formula	space group	system	method	result	expt.
high quartz (silicon dioxide)	-	(10-10) plane strained biaxially by -0.8%	GGA-PBE	energy relative to the unstrained cell 1.344 meV/atom; mean in-plane stress, positive in tension -1.680 GPa	-
1T-PtSe2	P-3m1	at 1.5 GPa	PBE+D3(BJ)	volume 19 Å³ per atom	PtSe2 (P-3m1) at ambient pressure: volume 20.18 Å³/atom (diffraction)